Calculated properties

Compound, Symmetry, Case, experiment, Functional, Average volume per atom [Å^3/atom]
GePdPtSi, Pm, biaxially strained by -2% in the (001) plane, -, DFT-PBEsol, 15
Pb2Pd, I4/mcm, -, volume 22.95 Å³/atom (diffraction), DFT-PBEsol, 23